{"compound": "CoPt5", "space_group": "P4/mmm", "method": "SevenNet-0 (machine-learned potential)", "cell volume per atom [A^3/atom]": 15.1}
{"compound": "HfZrO2", "space_group": "P321, trigonal", "method": "HSE", "cell volume per atom [A^3/atom]": 12.6}
{"compound": "CaPdO3", "space_group": "Cmcm", "method": "r²SCAN", "cell volume per atom [A^3/atom]": 11.3}
{"compound": "GdCoC2", "space_group": "Cc, monoclinic", "method": "PET-OMat-S (machine-learned potential)", "cell volume per atom [A^3/atom]": 12.5}
{"compound": "Ni2GaSi", "space_group": "P4/mmm", "method": "MACE-MPA-0 (machine-learned potential)", "cell volume per atom [A^3/atom]": 11.8}
{"compound": "Ba4Au3Zn", "space_group": "Pmm2, orthorhombic", "method": "r²SCAN", "cell volume per atom [A^3/atom]": 34.3}
{"compound": "Ga3AlP2Sb2", "space_group": "Pm, monoclinic", "method": "r²SCAN", "cell volume per atom [A^3/atom]": 24.3}
{"compound": "TaMoSi", "space_group": "Pnma", "method": "PET-MAD-S 1.6 (machine-learned potential)", "cell volume per atom [A^3/atom]": 15.4}
{"compound": "Hf3ZrO8", "space_group": "I-42m, tetragonal", "method": "r²SCAN", "cell volume per atom [A^3/atom]": 11.0}
{"compound": "Sr2CuS2O", "space_group": "Immm", "method": "GGA-PBEsol", "cell volume per atom [A^3/atom]": 19.8}
{"compound": "vanadium tetraphosphide", "space_group": "C2/c, monoclinic", "method": "GGA-PBEsol", "cell volume per atom [A^3/atom]": 15.4}
{"compound": "pyrochlore Pb2Ta2O7", "space_group": "Fd-3m", "method": "HSE", "cell volume per atom [A^3/atom]": 14.0}
{"compound": "Ir4Ru5", "space_group": "I4/mmm, tetragonal", "method": "GGA-PBEsol", "cell volume per atom [A^3/atom]": 13.6}
{"compound": "Zr5NbBC4", "space_group": "C2/m, monoclinic", "method": "MACE-MPA-0 (machine-learned potential)", "cell volume per atom [A^3/atom]": 14.2}
{"compound": "lanthanum fluorosulfide", "space_group": "P-6m2, hexagonal", "method": "HSE", "cell volume per atom [A^3/atom]": 19.8, "experiment": "LaSF (P4/nmm): volume 18.96 Å³/atom (diffraction)"}
{"compound": "TeSO4", "space_group": "Ima2, orthorhombic", "method": "r²SCAN", "cell volume per atom [A^3/atom]": 14.9}
{"compound": "BiGaO3", "space_group": "Pcca, orthorhombic", "method": "SevenNet-0 (machine-learned potential)", "cell volume per atom [A^3/atom]": 14.5}
{"compound": "Mo3Ir2Ni", "space_group": "Amm2, orthorhombic", "method": "GGA-PBEsol", "cell volume per atom [A^3/atom]": 14.1}
{"compound": "BaAl2Ga2O7", "space_group": "P63/m, hexagonal", "method": "HSE", "cell volume per atom [A^3/atom]": 12.2}
{"compound": "Co5WSi4", "space_group": "P4/mmm, tetragonal", "method": "GGA-PBEsol", "cell volume per atom [A^3/atom]": 10.8}
{"compound": "Rh2Pt3", "space_group": "I4/mmm, tetragonal", "method": "GGA-PBEsol", "cell volume per atom [A^3/atom]": 14.4}
{"compound": "In5As2Sb3", "space_group": "Cm, monoclinic", "method": "r²SCAN", "cell volume per atom [A^3/atom]": 32.4}
{"compound": "Ta2MoMnRu2", "space_group": "I4mm, tetragonal", "method": "MACE-MPA-0 (machine-learned potential)", "cell volume per atom [A^3/atom]": 15.1}
{"compound": "Pt5Ni4Cu", "space_group": "P4/mmm, tetragonal", "method": "r²SCAN", "cell volume per atom [A^3/atom]": 13.2}